DFT results

zircon-type YVO4, (110)-oriented surface, 10.1 Å film by PBEsol -> ionization energy 7.56 eV
ThSiO4 (I41/amd), (110) surface, 7.6 Å film by HSE06 -> ionization energy 8.05 eV
alpha-Sn (Fd-3m), (111) surface, 3.8 Å film, hydrogen-capped by optB88-vdW -> ionization energy 5.10 eV
BiSb3Te6, 2D form by PBEsol -> ionization energy 5.06 eV
ordered Cd0.75Zn0.25S0.5Se0.5 (R3m), (11-20)-oriented surface, 6.2 Å film by PBEsol -> ionization energy 5.80 eV
rock-salt AgCl (Fm-3m), (110) surface, 9.6 Å film by PW91 -> ionization energy 5.48 eV; vs lab value: AgCl (Fm-3m): ionisation energy 7.55 eV (UPS)
Ca2Si2As3Br3 (Cm), (010)-oriented surface, 8.2 Å film by LDA -> ionization energy 5.51 eV
wurtzite CdTe (P6_3mc), (10-10)-oriented surface, 4.0 Å film by PBE -> ionization energy 5.37 eV; vs lab value: CdTe (phase not stated): ionisation energy 5.78 eV (photothreshold)
Mg2SnO4 (Pbam), (010)-oriented surface, 9.8 Å film by PBEsol -> ionization energy 6.70 eV
antifluorite Li2Se, (110)-oriented surface, 17.0 Å film by PBE -> ionization energy 5.27 eV
Ga3TeSe2, 2D form by r2SCAN -> ionization energy 5.86 eV
α-GeSe, 2D form, 2 layers by HSE06@PBE -> ionization energy 4.80 eV; vs lab value: GeSe (orthorhombic (GeS-type, Pnma)): ionisation energy 5.47 eV (photoemission)
Bi2Te2Se (R-3m), 2D form, 2 layers by r2SCAN -> ionization energy 5.20 eV
HgZnTe2 (P3m1), (11-20) surface, 8.9 Å film by PBE+D3 -> ionization energy 5.19 eV
BiSbTe3 (C2/m), 2D form, 2 layers by PBE+D3(BJ) -> ionization energy 4.81 eV
SbBN2 (R3m), (11-20)-oriented surface, 4.3 Å film by PBEsol (remark: doubtful: the cells may differ in a second way, such as a distortion that only some of them made, so their differences needn't come from the stated change) -> ionization energy 3.96 eV
YGaAl2N4 (C2/m), (010) surface, 6.1 Å film by LDA (remark: doubtful: the cells may differ in a second way, such as a distortion that only some of them made, so their differences needn't come from the stated change) -> ionization energy 4.04 eV
SrF2, (110)-oriented film, about 8 Å thick, with Ba for the outermost Sr by PBE -> ionization energy 6.11 eV
ordered In0.5Ga0.5S (Pmn2_1), (100)-oriented surface, 3.8 Å film by WC -> ionization energy 5.68 eV
SnGeSi (Cm), (010) surface, 8.4 Å film, hydrogen-capped by PBE -> ionization energy 4.66 eV
Ge (P43212), (001) surface, 8.9 Å film, hydrogen-capped by HSE06 -> ionization energy 5.44 eV
ordered Hf0.5Zr0.5O2 (Pmmn), (010)-oriented surface, 3.6 Å film by HSE06@PBE -> ionization energy 7.41 eV
PbSnSe2 (R-3m), (11-20)-oriented surface, 8.5 Å film by r2SCAN -> ionization energy 4.66 eV
ordered Hf0.5Zr0.5NCl (R3m), 2D form, 2 layers by PBEsol (remark: doubtful) -> ionization energy 6.64 eV